Calculated properties

B1 NaF, +2% [111] uniaxial strain by GW (G0W0 from PBE) -> computed lowest direct bandgap 10.47 eV [experimental value: unstrained NaF (Fm-3m): optical gap 10.6 eV (lowest absorption peak)]